Calculated properties

Hf3NbC4 in Cmmm
functional: SOGGA
atomic volume: 11.8 Å³ per atom

LaCoC2 in Amm2
functional: OFR2
DOS within ~0.2 eV of EF: 0.374 states/eV per atom
average vF: 1.971 10⁵ m/s

Hf2GaC in P63/mmc
functional: GGA-PBEsol
ρ(300 K): 17.2 micro-ohm cm

rhombohedral Pd2Ag3 intermetallic in R-3m, rhombohedral
functional: r²SCAN
formation energy per atom: -0.07 eV/atom

monoclinic Ga4NP2As in Cm, monoclinic, +2.4% equibiaxial strain in (001), other strain components zero
functional: GFN1-xTB (tight binding)
E_strain: 11.20 meV per atom
average in-plane stress (σxx + σyy)/2 (tensile > 0): 3.488 GPa

rhombohedral Sr2NF in R-3m, rhombohedral
functional: GGA-PBEsol
formation energy per atom: -1.93 eV/atom

tetragonal Cu2CdGeS4 in I-42m, tetragonal
functional: PET-MAD-S 1.6 (machine-learned potential)
remark: without LO-TO splitting
highest optical phonon frequency at Γ: 355 1/cm
observed: Cu2CdGeS4 (Pmn21): highest zone-centre phonon 388 cm⁻¹ (powder, 295 K, micro-Raman)

rhombohedral molybdenum boride (MoB3) in R-3m, rhombohedral, +0.8% equibiaxial strain in (0001)
functional: SCAN+rVV10
atomic volume: 9.2 Å³ per atom

tetragonal scandium silver telluride (ScAgTe2) in P-421m, tetragonal
functional: rSCAN
remark: doubtful: it includes the strain energy of another functional's geometry
formation energy per atom: -0.92 eV/atom

orthorhombic ZrTa3Al2 intermetallic in Fmm2, orthorhombic
functional: HISS
DOS within ~0.2 eV of EF: 0.368 states/eV per atom

tetragonal Nb8Hf intermetallic in I4/mmm, tetragonal, in the Nb8V lattice
functional: SevenNet-0 (machine-learned potential)
frequency of the lowest Γ-point optical mode (negative values denote imaginary frequencies): 69.72 1/cm

Sr2BeSb2 in Cmc21
functional: PET-OMat-S (machine-learned potential)
remark: without LO-TO splitting
highest optical phonon frequency at Γ: 467 1/cm

Zn3InAl in P63mc
functional: r2SCAN+D3(BJ)
remark: doubtful: the k-mesh, or the interpolation on it, may be too coarse
DOS within ~0.2 eV of EF: 0.333 states/eV per atom

rhombohedral Sn2AsS in R-3m, rhombohedral, uniaxially strained by -3.6% along [11-20]
functional: DFT-LDA
atomic volume: 22.5 Å³ per atom

triclinic SnZrI5Cl in P1, triclinic
functional: GGA-PBEsol
atomic volume: 37.5 Å³ per atom

trigonal rubidium potassium platinum carbide (RbKPtC2) in P3m1, trigonal
functional: DFT-LDA
atomic volume: 23.2 Å³ per atom

rhombohedral BaIrNiGa intermetallic in R3m, rhombohedral
functional: r2SCAN+rVV10
atomic volume: 21.9 Å³ per atom

cubic ordered Ba0.75Sr0.25 in Pm-3m, cubic
functional: BEEF-vdW
atomic volume: 62.0 Å³ per atom

CaLaZn in I4mm
functional: HSE
frequency of the lowest Γ-point optical mode (negative values denote imaginary frequencies): 101.0 1/cm

monoclinic Bi2InTe4Cl in C2/m, monoclinic
functional: MS-PBEl
remark: doubtful: it includes the strain energy of another functional's geometry
formation energy per atom: -0.29 eV/atom

GeSi6C in P3m1, on the lattice of SnSi6C
functional: GFN1-xTB (tight binding)
frequency of the lowest Γ-point optical mode (negative values denote imaginary frequencies): 59.24 1/cm

rhombohedral Ga3Al3B2Sb8 in R3m, rhombohedral
functional: r²SCAN
density ρ: 5.057 g/cc
mean nearest-neighbour distance: 2.522 Å
length of lattice vector a: 4.200 Å
c-axis length: 82.91 Å
mean distance between the Sb site and its first-shell neighbors: 2.584 Å

O in Cmcm
functional: DFT-LDA
atomic volume: 10.4 Å³ per atom

orthorhombic Bi2OS2 in Ibam, orthorhombic, strained +3% in shear between [100] and [001]
functional: HSE
calculated Eg (direct): 2.308 eV
observed: unstrained Bi2OS2 (tetragonal layered, CeOBiS2 type, P4/nmm): band gap 0.99 eV (powder, diffuse reflectance)